| Compound | Space group | Case | experiment | Theory | Remark | Theoretical VBM–CBM gap [eV] |
|---|---|---|---|---|---|---|
| Cd6S5Te | R3 | external pressure of 1.5 GPa | - | M06-SX | - | 2.01 |
| C8H6O4S2W | P-1 | external pressure of 1 GPa | - | HSE06+D3 | - | 2.49 |
| Ba4ZnAg2Al | Pmm2 | Pmm2-type order, 0% pairs of dissimilar atoms | - | optPBE-vdW | - | 0.00 |
| Rb2MgCdF6 | Fm-3m | +2% biaxial (001) strain at constant perpendicular cell length | - | r2SCANh | - | 6.73 |
| Be2Zn2S3Se | P3m1 | - | - | HSE03 | - | 3.14 |
| Ag7Cd | Fmmm | - | - | DFT-r2SCAN | - | 0.00 |
| LaFe2Si2N | Cmmm | - | - | DFT-HSE06 | not the ground state | 0.00 |
| Nb2Co | P-3m1 | at the lattice parameters of Nb2Ru | - | PBEsol+DMFT | - | 0.00 |
| ScTaN2O | P4mm | - | - | HSE12 | - | 2.70 |
| SiGe4C3 | I-42m | (100) biaxial strain, ε = +3% | - | HSEsol | - | 0.85 |
| Zr2Pt2Se7Te | P3m1 | - | - | DFT (LDA) | - | 0.00 |
| PbAg2C2O6 | P-3 | - | - | DFT-HSE06 | - | 4.34 |
| CaMoO4 | I4_1/a | external pressure of 16 GPa | CaMoO4 (tetragonal scheelite, I41/a) at ambient pressure: band gap 4.5 eV (single crystal, optical absorption) | DFT-HSE06 | - | 4.98 |
| MgCd5Se6 | C222 | - | - | DFT-PBEsol | - | 0.80 |
| Cs2LaYO4 | P2/m | - | - | DFT-r2SCAN | - | 2.70 |
| OsGa2 | Fddd | - | - | DFT-HSE06 | - | 1.31 |
| LaCrCl2F4 | I4/mmm | ISPIN = 1 | - | BLYP | - | 0.00 |
| HfWCN | P3m1 | - | - | DFT-PBEsol | - | 0.00 |
| C6H2Cl2O4 | P21/c | - | - | DSH | - | 3.33 |
| r-BN | - | +1.5% [1-100]/[11-20] shear strain | unstrained BN (3-layer polytype, R3m): optical gap 5.95 eV (8 K, micro-photoluminescence) | DFT-HSE06 | - | 5.33 |
| Mg3HgS2Se2 | R3m | at the lattice parameters of Cd3HgS2Se2 | - | DFT-PBEsol | - | 0.97 |
| LiCa2AgCl6 | R3 | +2% biaxial strain in the (0001) plane, other dimensions held | - | DFT-r2SCAN | - | 4.21 |
| hcp Ru | P63/mmc | +1.6% biaxial strain in the (0001) plane | unstrained Ru (hexagonal, P63/mmc): band gap 0 eV (a metal, no gap) | DFT-HSE06 | - | 0.00 |
| BeAs2 | C2/c | -0.8% biaxial strain in the (001) plane | - | DFT-r2SCAN | - | 0.58 |
| SrCuSb | P6_3/mmc | - | - | DFT-r2SCAN | doubtful: the gap is so narrow that the bands may be crossed or inverted | 0.07 |
| LiCdPS4 | I-4 | - | - | evGW0@r2SCAN | - | 4.87 |
| TlAgCdS2 | P2/c | at the lattice parameters of KAgCdS2 | - | DFT-HSE06 | - | 2.31 |
| BaSrYNbO6 | I-4 | - | - | DFT-HSE06 | - | 4.83 |
| Pt4Ni3 | R3 | magnetic ordering: ferromagnetic | - | HSE12s | - | 0.00 |
| Cs2TlBiCl6 | Fm-3m | - | - | DFT-r2SCAN | - | 2.37 |
| Co3Pt4Cu5 | P3m1 | at the lattice parameters of Co3Ag4Cu5 | - | r2SCAN+rVV10 | - | 0.00 |
| Y5ScFe2O2 | Amm2 | - | - | DFT-PBEsol | doubtful | 0.00 |